{"compound": "cubic cobalt diselenide", "space_group": "Pa-3", "method": "PBE+D3", "spin moment of Co [μB]": 0.68}
{"compound": "Heusler Co2TiAl", "space_group": "Fm-3m", "method": "HSE06+D3", "spin moment of Co [μB]": 1.46, "lab value": "ordered moment = 0.35 μB (for Co)"}
{"compound": "cobalt thiophosphate", "space_group": "C2/m", "method": "MS2", "spin moment of Co [μB]": 0.87, "lab value": "ordered moment = 3.36 μB (monoclinic layered, single crystal, for Co, 4 K, single-crystal neutron diffraction)"}
{"compound": "shandite Co3Sn2S2", "method": "optB88-vdW", "spin moment of Co [μB]": 0.35, "lab value": "ordered moment = 0.3 μB (rhombohedral shandite, for Co, earlier transport measurements as cited)"}